First-principles data

According to GGA-PBEsol, CdZnO2 [P3m1] has a V/N of 13.9 Å³/atom. At the rev-vdW-DF2 level, NbTe2 [R3m] shows a V/N of 26.5 Å³/atom. As measured, NbTe2 (C2/m) has a volume of 26.20 Å³/atom (diffraction). At the r²SCAN level, TaNbMoP₃ [Amm2] shows a V/N of 15.4 Å³/atom. According to DFT-LDA, ordered KCl₀.₇₅Br₀.₂₅ [Pmmm] (-2.4% biaxial strain in the (010) plane) has a V/N of 24.4 Å³/atom. At the SevenNet-0 (machine-learned potential) level, Pb₂ZrSnO₆ [Pmm2] (-0.75% uniaxial strain along [100]) shows a V/N of 14.7 Å³/atom. At the MACE-MPA-0+D3(BJ) (machine-learned potential) level, BaYbPI [R3m] shows a V/N of 33.2 Å³/atom. At the PBEsol+U level, Li₆ZnO₄ [P4₂/nmc] shows a V/N of 9.1 Å³/atom. At the PBE+D3(BJ) level, B3 zinc(II) oxide shows a V/N of 12.1 Å³/atom. Experiment gives ZnO (P63mc) a volume of 11.90 Å³/atom (298 K, diffraction).